DFT results

| Compound | Space group | System | measured | Theory | Remark | Result |
|---|---|---|---|---|---|---|
| WMoS2Se2 | No. 156 | antimony replacing selenium (next to 3 W), 12.5% Sb | - | TASK | doubtful: the moment doesn't fit the electron count, so bands are partly filled on this k-mesh | net spin moment of the cell 0.875 μB; largest spin moment on one atom 0.112 μB |
| CaMn2Bi2 | No. 164 | neutral bismuth vacancy, 30-atom cell | - | r2SCANh | - | net spin moment of the cell 1 μB; largest spin moment on one atom 4.495 μB |
| MgLa2HfO6 | P21/c | N substituting for O (site 3 of 3), 4.17% N | - | SCAN+rVV10 | - | net spin moment of the cell 1 μB; largest spin moment on one atom 0.540 μB |
| H4FeO2Br2 | No. 12 | chromium replacing iron, 1 in 5 | - | PBEsol+SOC | doubtful: the moment doesn't fit the electron count, so bands are partly filled on this k-mesh | net spin moment of the cell 19.69 μB; largest spin moment on one atom 3.512 μB; largest orbital moment on one atom, in size 0.112 μB |
| L21 TaCo2Al | - | - | ordered moment = 0.75 μB (for Co) | r2SCAN meta-GGA | - | net spin moment of the cell 16 μB; largest spin moment on one atom 1.171 μB |
| BaCoSO | No. 11 | arsenic replacing sulfur, 1 in 8 | - | DFT (PBEsol) | doubtful: the moment doesn't fit the electron count, so bands are partly filled on this k-mesh | net spin moment of the cell 0.638 μB; largest spin moment on one atom 1.738 μB |
| orthorhombic Cd2SnO4 | - | vanadium replacing tin, 1 in 4 | - | r2SCAN meta-GGA | - | net spin moment of the cell 1 μB; largest spin moment on one atom 0.863 μB |
| coloradoite (HgTe) | - | germanium replacing tellurium, 1 in 27 | - | DFT (PBEsol) | doubtful | net spin moment of the cell 0.292 μB; largest spin moment on one atom 0.029 μB |
| Y2MnNiO6 | C2/m | neutral H interstitial, 40-atom cell | - | r2SCAN meta-GGA | - | net spin moment of the cell 21 μB; largest spin moment on one atom 2.751 μB |
| TlTaF6 | No. 148 | cadmium replacing thallium, 1 in 4 | - | DFT (PBEsol) | - | net spin moment of the cell 1 μB; largest spin moment on one atom 0.310 μB |
| SnSi15 | No. 8 | neutral silicon vacancy (site 11 of 15), 48-atom cell | - | DFT-LDA | doubtful | net spin moment of the cell 0.493 μB; largest spin moment on one atom 0.052 μB |
| K3NaCu2As2 | No. 6 | neutral arsenic vacancy (9-fold site), 32-atom cell | - | r2SCAN meta-GGA | - | net spin moment of the cell 1 μB; largest spin moment on one atom 0.065 μB |